First-principles data

## ZrO2 in the polar orthorhombic Pca2_1 phase, (001) epitaxial film, in-plane biaxial strain -1%
LDA results
remark: not checked against measurements
a-axis length: 5.161 Å
lattice parameter b: 4.966 Å
c-axis length: 5.067 Å

## Sm-doped polar orthorhombic ZrO2 (Pca2₁) with Sm on 6.25% of cation sites and charge-compensating vacancies on 1.56% of O sites, unstressed, disorder represented by a single Zr30Sm2O63 quasirandom cell
PBEsol results
remark: not checked against measurements
a-axis length: 5.275 Å
lattice parameter b: 5.071 Å
c-axis length: 5.106 Å

## In2RuLi [Fm-3m]
RPBE results
unit cell dimension a: 6.584 Å
lab value: a = 6.439 Å (diffraction)

## TiO2 in the rutile structure, (101) film strained 25% of the way to the lattice of RhO2, space group P21/c, the ideal rutile cell's axes
PBEsol results
remark: not checked against measurements; its symmetry isn't settled
unit-cell dimension a: 4.596 Å
b: 4.562 Å
cell length c: 2.942 Å
V/Z: 30.84 Å3
max. cell-angle deviation from 90°: 0.3 degrees

## polar orthorhombic Hf0.5Zr0.5O2 with Ce substituting for 18.8% of the cations, unstressed, disorder represented by a single Hf13Zr13Ce6O64 quasirandom cell
r²SCAN results
a-axis length: 5.319 Å
lattice parameter b: 5.139 Å
c-axis length: 5.163 Å

## cubic TiC
RPBE results
unit cell dimension a: 4.359 Å
lab value: a = 4.327 Å (fcc, X-ray diffraction)

## zb-GaN:Mg,Ti with Mg on 8.33% and Ti on 8.33% of cation sites, unstressed, disorder represented by a single Ga40Mg4Ti4N48 quasirandom cell
r²SCAN+rVV10 results
remark: not checked against measurements
a-axis length: 4.514 Å

## polar orthorhombic (Pca21) HfO2 with Sc on 12.5% of the cation sites and compensating vacancies on 3.12% of the O sites, (001) film at -2% biaxial strain, one quasi-random Hf28Sc4O62 cell
LDA results
remark: not checked against measurements
a-axis length: 5.051 Å
lattice parameter b: 4.887 Å
c-axis length: 5.079 Å

## CsCl-type MgLa
r²SCAN results
unit cell dimension a: 3.981 Å
lab value: a = 3.965 Å (diffraction)

## coherent, periodic (111) multilayer of perovskite-phase SrTiO3 and SrZrO3, period of 3 + 1 cation planes, relaxed to zero stress, P-1, pseudocubic frame with a ≤ b ≤ c
PBEsol results
remark: not checked against measurements
unit-cell dimension a: 3.927 Å
b: 3.936 Å
cell length c: 3.965 Å
V/Z: 61.27 Å3
average bond angle at anions shared by neighboring octahedra: 166.6 degrees
max. cell-angle deviation from 90°: 0.3 degrees

## layered hexagonal AlN co-doped with 8.33 cat% Ca and 8.33 cat% Si, held flat, ε_xx = ε_yy = -3% referred to the wurtzite phase's (0001) plane, one SQS realization, Al40Ca4Si4N48
LDA results
remark: not checked against measurements
a-axis length: 3.030 Å
c-axis length: 5.422 Å

## 180° domain wall on the (100) plane in tetragonal PbTi0.667Hf0.333O3, one randomly generated configuration with 180 sites
r²SCAN+rVV10 results
single-domain lattice parameter a: 3.963 Å
lattice parameter c of a single domain: 4.150 Å

## NaCl-type Al0.75Sc0.25N with zinc substituting for 4.17% of the cations and oxygen for 4.17% of the anions, unstressed, disorder represented by a single Al34Sc12Zn2N46O2 quasirandom cell
r²SCAN+rVV10 results
remark: not checked against measurements
a-axis length: 4.181 Å

## layered hexagonal Al0.67Sc0.33N co-doped with 8.33 cat% Mg and 8.33 cat% Ti, held flat, unstressed, disorder represented by a single Al24Sc16Ti4Mg4N48 quasirandom cell
PBEsol results
remark: not checked against measurements
a-axis length: 3.469 Å
c-axis length: 4.295 Å

## wurtzite-structure AlN with 16.7% of its cation sites occupied by B, film orientation (0001), +3% biaxial strain, Al40B8N48 simulation cell, one quasi-random structure
r²SCAN results
remark: not checked against measurements
a-axis length: 3.112 Å
c-axis length: 4.767 Å

## Nb [Im-3m]
r²SCAN results
unit cell dimension a: 3.303 Å
lab value: a = 3.301 Å (bcc, 298 K)